Simulation summary

Formula  Symmetry  Functional  Calculated energy gap [eV]  experimental value
Cu$_{2}$GeS$_{2}$Se  Cc, No. 9  HSE  1.09  -
O$_{5}$PaV  C2/c, No. 15  HSE  4.43  -
CaCd$_{2}$Pt  Pnma, No. 62  r²SCAN  0.00  -
N$_{6}$WZr$_{3}$  I2$_{1}$3, No. 199  r²SCAN  1.36  -
FeB-type hafnium monosilicide  Pnma, No. 62  r2SCAN+rVV10  0.00  -
Au$_{2}$CuO$_{4}$P  P1, No. 1  HSE  1.45  -
Ca$_{2}$HgS$_{4}$Zn  I$\bar{4}$2m, No. 121  HSE  2.56  -
InGaO2  Ima2  DD-r2SCANH with spin-orbit coupling  0.98  -
Ge$_{4}$O$_{9}$Sn  C2, No. 5  DD-r2SCANH with spin-orbit coupling  5.73  -
Bi$_{2}$CaMg$_{2}$  P$\bar{3}$m1, No. 164  r²SCAN  1.10  -
BaN$_{4}$Sr$_{2}$U  Fmm2, No. 42  HSE  2.26  -
As$_{2}$MgO$_{6}$  P$\bar{3}$1m, No. 162  evGW0  6.53  -
CdIn2Se4  I-42m  G0W0 with spin-orbit coupling  1.82  CdIn2Se4 (phase not stated): band gap 1.55 eV (298 K)
Mo$_{3}$O$_{12}$Sb$_{2}$  P2$_{1}$/c, No. 14  HSE  3.85  -
HgCdS2  P3m1  DD-RSH-CAM with spin-orbit coupling  1.51  -
GeInTe$_{3}$  P$\bar{3}$1m, No. 162  HSE06+D3  0.67  -
thorium nitride chloride  P4/nmm, No. 129  HSE  3.54  band gap 3.79 eV (UV-vis diffuse reflectance)
S$_{10}$SbTa$_{2}$  P2$_{1}$2$_{1}$2, No. 18  DD-r2SCANH with spin-orbit coupling  1.88  -
zinc tin nitride  P3m1, No. 156  DD-r2SCANH with spin-orbit coupling  1.83  -
As$_{3}$SbTe$_{6}$  R3m, No. 160  HSE  0.45  -
Ga$_{2}$InTe$_{3}$  C2/m, No. 12  HSE  1.77  -
MgO$_{5}$Sn$_{2}$  Cmcm, No. 63  HSE  3.65  -
ZnSnSb2  I-42d  HSE  0.58  band gap 0.4 eV
CsLiS$_{2}$Zn  I$\bar{4}$m2, No. 119  HSE  3.70  -